{"compound": "hexagonal MoMnZnAl9", "space_group": "No. 187", "method": "MACE-MPA-0 (machine-learned potential)", "lowest optical phonon at the zone centre (negative if imaginary) [cm⁻¹]": -80.15}
{"compound": "rhombohedral Mg4MnO5", "space_group": "No. 166", "method": "PBEsol+U", "net magnetic moment [μB per atom]": 0.50}
{"compound": "trigonal ordered MoSe1.5Te0.5", "space_group": "No. 156", "system": "+1.5% biaxial strain in the (0001) plane", "method": "PBE+D3(BJ)", "remark": "doubtful", "mean electronic relative permittivity": 15.74, "long-wavelength refractive index (mean over directions)": 3.967}
{"compound": "monoclinic Ba2AsVO6", "space_group": "No. 6", "system": "on the lattice of Ba2SbVO6", "method": "PBEsol", "density of states at the Fermi level [states/eV per atom]": 0.202, "spin polarisation near the Fermi level [%]": 74.58}
{"compound": "trigonal CdAl2HfO6", "space_group": "No. 164", "system": "-1.5% biaxial strain in the (0001) plane", "method": "PBE", "energy relative to the unstrained cell [meV/atom]": 3.628, "mean in-plane stress, positive in tension [GPa]": -3.181}
{"compound": "trigonal HfMo2CN2", "space_group": "No. 156", "method": "PET-OMat-S (machine-learned potential)", "formation energy [eV per atom]": -0.56}
{"compound": "galena (PbS)", "space_group": "Fm-3m", "method": "PBEsol", "volume [Å³ per atom]": 25.6, "expt.": "volume 25.98 Å³/atom (200 K, diffraction)"}
{"compound": "TaNb5P6", "space_group": "P-6", "method": "r2SCAN", "volume [Å³ per atom]": 18.0}
{"compound": "rhombohedral PtCu2Al", "space_group": "No. 160", "method": "rSCAN", "density of states within about 0.2 eV of the Fermi level [states/eV per atom]": 0.232}
{"compound": "cubic perovskite YAlO3", "space_group": "Pm-3m", "method": "PBEsol", "volume [Å³ per atom]": 9.9, "expt.": "YAlO3 (P63/mmc): volume 12.34 Å³/atom (diffraction)"}
{"compound": "L12 MnNi3", "method": "PBE", "density of states at the Fermi level [states/eV per atom]": 0.900, "spin polarisation near the Fermi level [%]": -0.16, "largest spin moment on one atom [μB]": 3.252, "expt.": "ordered moment 3.18 μB (for Mn, ordered alloy, average Mn moment)"}
{"compound": "zinc-blende CdSe", "space_group": "F-43m", "system": "+1% biaxial strain in the (001) plane", "method": "PBEsol", "mean electron effective mass [electron masses]": 0.04, "expt.": "CdSe (F-43m): electron mass 0.119 m_e (film, doped, 10.5 nm, 4.2 K, cyclotron resonance)"}
{"compound": "cubic NaTe2O6", "space_group": "No. 227", "method": "r2SCAN", "lowest optical phonon at the zone centre (negative if imaginary) [cm⁻¹]": -87.84}
{"compound": "skutterudite EuRu4Sb12", "method": "PBE+U", "lattice constant a [Å]": 9.401, "expt.": "a = 9.282 Å (filled skutterudite)"}
{"compound": "trigonal In2AlAs2Sb", "space_group": "No. 156", "system": "at 3 GPa", "method": "LDA", "remark": "without LO-TO splitting", "highest zone-center phonon frequency [cm⁻¹]": 327}
{"compound": "orthorhombic SrCaTi2O6", "space_group": "No. 25", "method": "rigid-ion Morse (force field)", "remark": "doubtful", "volume [Å³ per atom]": 11.7}